First-principles data

Formula; Space group; Case; experiment; Theory; Remark; Result
SmCsGeSe₄; P2₁2₁2₁, #19; -; -; LAK; -; ΔHf -1.31 eV atom⁻¹
K₂HgC₄N₄; Fd3̄m, #227; -; formation enthalpy = -32.2 kJ/mol; MS2; -; ΔHf 0.07 eV atom⁻¹
Mn₂SrAs₂; P3̄m1, #164; -; -; BLYP; -; computed Eg^dir 0.72 eV
Bi₄Pb₇Se₁₃; C2/m, #12; on the r2SCAN+rVV10 structure; band gap = 0.29 eV (monoclinic); G₀W₀@r²SCAN, plus r²SCAN's shift by spin-orbit coupling; -; computed Eg^dir 0.39 eV
KCN; Pmmn; -; -; optB86b-vdW; -; computed bandgap 5.07 eV
double perovskite AgTlCs₂Br₆; -; -; -; r²SCAN; -; ΔHf -1.22 eV atom⁻¹
KSbSe₂; P1̄, #2; -; volume = 30.48 Å³/atom (diffraction); revPBE; -; V/N 37.6 A^3/atom
Fe₅Y₃O₁₂; Ia3̄d, #230; -; volume = 11.84 Å³/atom (diffraction); RPBE; -; V/N 12.3 A^3/atom
weissbergite (TlSbS₂); -; on the r2SCAN+rVV10 structure; -; r²SCAN+rVV10 with independent particles and r²SCAN+rVV10's gap; at long wavelengths; "refractive index n 3.18; birefringence Δn 0.536"
RbFeMo2O8; P-3m1; -; -; PBE+U; -; maximum Gamma-point phonon wavenumber with the LO-TO correction 943 1/cm
AlO(OH); Pmn21; -; shear modulus = 145.2 GPa (single crystal, Brillouin scattering); optB86b-vdW; -; "G (polycrystalline average) 142 GPa; Young's modulus (isotropic average) 333 GPa; isotropic Poisson ratio ν 0.170; second-order elastic constant C11 408 GPa; second-order elastic constant C12 71.3 GPa; second-order elastic constant C13 93.7 GPa"
tetragonal Nb₅Ge₃; -; -; -; BEEF-vdW; -; V/N 16.9 A^3/atom
TiCu₃LiS₄; P4̄3m, #215; -; band gap = 2.23 eV (powder, diffuse reflectance); GGA-PBEsol; -; computed bandgap 1.54 eV
brownmillerite-type Fe₂Ca₂O₅; -; -; formation enthalpy = -2140 kJ/mol (298 K, thermochemical tables); PBE+U; -; ΔHf -2.40 eV atom⁻¹
Pt₂Si; I4/mmm, #139; -; formation enthalpy = -0.737 eV/atom (298 K); HSE; -; ΔHf -0.85 eV atom⁻¹
T′-phase CuNd₂O₄; -; -; a = 3.944 Å (tetragonal); rev-vdW-DF2; -; "cell parameter a 3.955 Å; lattice parameter c 12.237 Å"
gamma'-MoC; P63/mmc; -; -; optB86b-vdW; -; bulk elastic modulus 344 GPa
YCsTe₃O₈; R3̄, #148; on the r2SCAN structure; -; HISS; -; computed Eg^dir 5.29 eV
Bi₂Ge₃O₉; P6₃/m, #176; -; -; optB88-vdW; -; ΔHf -1.65 eV atom⁻¹
beryllonite (NaBePO4); P21/c; -; refractive index = 1.558 (beryllonite, at 589 nm, monoclinic mineral), size of the birefringence = 0.009 (beryllonite, single crystal, at 589 nm); GGA-PBE; of the electrons alone, at long wavelengths; "refractive index n 1.59; birefringence Δn 0.0103"
B20 MnSi; -; -; saturation moment per atom = 0.2 μB (cubic B20, single crystal, SQUID magnetometry); SCAN; -; net magnetization 1.00 μB per atom
defect chalcopyrite In₂HgTe₄; I4̄, #82; on the r2SCAN+rVV10 structure; band gap = 0.86 eV (defect chalcopyrite, 298 K, structure assignment uncertain); r²SCAN+rVV10's gap plus its shift to 300 K, by r²SCAN's harmonic phonons, and in part a learned potential's expansion of a structure that it relaxed and DFT didn't; -; computed bandgap 0.82 eV
PbB₄O₇; Pmn2₁, #31; -; formation enthalpy = -2.468 eV/atom (298 K); HSE06, corrected for spin-orbit coupling; -; ΔHf -2.30 eV atom⁻¹
C11b CuHf₂; -; -; -; optB86b-vdW; -; ΔHf -0.17 eV atom⁻¹
Ca₄GdO₁₀B₃; Cm, #8; -; -; optB86b-vdW; -; "second-order elastic constant C33 161 GPa; second-order elastic constant C44 26.6 GPa; second-order elastic constant C66 50.3 GPa"
cubic Co₃O₄; -; -; -; AM05; -; "second-order elastic constant C33 328 GPa; second-order elastic constant C44 84.9 GPa; second-order elastic constant C66 84.9 GPa"
Ca₅B₃O₉F; Cm, #8; -; -; revPBE+D3; -; computed bandgap 4.59 eV
pyrophanite (TiMnO₃); -; on the r2SCAN+U structure; -; LAK; -; computed bandgap 2.19 eV
hübnerite (WMnO₄); -; -; refractive index = 2.22 (huebnerite, at 589 nm), size of the birefringence = 0.13 (hübnerite, single crystal, at 589 nm); BLYP; of the electrons alone, at long wavelengths; "refractive index n 2.71; birefringence Δn 0.370"
β-PbF₂; -; -; bulk modulus = 60.7 GPa (β); rev-vdW-DF2; -; bulk elastic modulus 72 GPa
mullite-type Ga₄Bi₂O₉; -; -; a = 7.733, b = 8.173, c = 5.823 Å (293 K, diffraction, on the paper's own axes); LDA; -; "cell parameter a 7.796 Å; b lattice parameter 8.248 Å; lattice parameter c 5.857 Å"
magnetite (Fe₃O₄); Fd3̄m, #227; -; volume = 10.56 Å³/atom (diffraction); r²SCAN+rVV10; -; V/N 10.3 A^3/atom